We ran WC on the (11-20) surface of WSi3C4 (P3m1) (7.8 Å film) and found that its WF is 4.85 eV.

We ran DFT (LDA) on monoclinic Pt3Se4Te2 (010) (C2/m) (5.8 Å thick layer) and found that its WF is 5.57 eV.

In experiments on Ge2Sb2Te5 (metastable rock salt, Fm-3m), the work function is 5.1 eV (film, (111) face, laser photoemission). When the (010) surface of monoclinic GST225 (Ge2Sb2Te5) (Cm) (9.0 Å thick layer) is calculated with DFT-PBEsol, the WF is 4.64 eV.

Experiment gives Bi (R-3m) a work function of 4.22 eV (relatively uncertain, photoemission). When elemental bismuth-I (0001) (11.5 Å thick layer) is calculated with DFT-PBEsol, the WF is 4.28 eV.

As measured, the (111) surface of Fe (Im-3m) has a work function of 4.81 eV ((111) face). We ran DFT-PBE on bcc elemental iron (111) (Im-3m) (10.6 Å thick layer) and found that its WF is 3.90 eV.

We ran WC on a (111)-oriented film of Rb2SbCl6 (with a thickness of about 12 Å) and found that its WF is 5.08 eV.

We ran r2SCAN+D3(BJ)-ATM on orthorhombic La3Sc (100) (Imm2) (3.6 Å thick layer) and found that its WF is 2.63 eV.

When trigonal Ag2In3 (0001) (P-3m1) (11.7 Å thick layer) is calculated with AM05, the WF is 3.96 eV.